trigonal HfSn4Se10 (space group P-3m1), -4.5% axial strain in the [1-100] direction by HSE06+D3 → mean transverse strain 1.145 %
orthorhombic ZnIn2SnSb4 (space group Pmm2) by HSEsol → theoretical band gap 0.00 eV
tetragonal Ba3Sc2Cu2O5S2 (space group I4/mmm), under biaxial strain of -0.5% in the (110) plane by r²SCAN → theoretical band gap 2.01 eV [experiment: unstrained Ba3Sc2Cu2O5S2 (I4/mmm): band gap = 3.24 eV (powder, diffuse reflectance)]
FeGaI6 (space group Cm), at 2 GPa by r²SCAN → largest spin moment on one atom 3.595 μB
cubic MoCu3Se4 (space group P-43m) by r²SCAN (remark: doubtful: a missing or small moment may come from starting with too little spin, or none) → density of states within about 0.2 eV of the Fermi level 0.825 states/eV per atom
monoclinic YbIn2O4 (space group C2/m) by PET-OMat-S (machine-learned potential) → elastic Debye temperature 312.7 K
tetragonal WMo4Si3 (space group I4/mcm) by GGA-PBEsol → formation energy -0.42 eV per atom
RhPd8 (space group I4/mmm), +2.25% biaxial strain in the (001) plane by SCAN+rVV10 → theoretical band gap 0.00 eV
orthorhombic Cu2HgSnSe2S2 (space group Fmm2) by r²SCAN (remark: doubtful: the gap is so narrow that the bands may be crossed or inverted) → theoretical band gap 0.06 eV
orthorhombic AlCoSe3 (space group Cmc21) by DFT-LDA → density of states within about 0.2 eV of the Fermi level 0.422 states/eV per atom
hexagonal krypton (Kr) (space group P63/mmc) by r²SCANh → theoretical smallest direct gap 8.768 eV [experiment: Kr (solid, Fm-3m): band gap = 11.6 eV (single crystal)]
trigonal WMo2Se4Te2 (space group P3m1) by r²SCAN+D3(BJ) → theoretical band gap 0.64 eV
monoclinic C12H12S4 (space group P21/c), external pressure of 4 GPa by SCAN → mean electron effective mass 5.47 electron masses
SnSb2Te4 (space group R-3m), +1.5% uniaxial strain along [1-100] by r²SCAN+rVV10 → volume 32.8 Å³ per atom [experiment: unstrained SnSb2Te4 (R-3m): volume = 31.94 Å³/atom (diffraction)]
GdBi2O4Cl (space group P4/mmm), -1% biaxial strain in the (001) plane by GGA-PBEsol (remark: without LO-TO splitting) → highest zone-center phonon frequency 534 cm⁻¹
tetragonal Zr2Nb2Ta4SiGe3 (space group I4mm), +1.6% axial strain in the [001] direction by PET-OMAD-S (machine-learned potential) → volume 17.6 Å³ per atom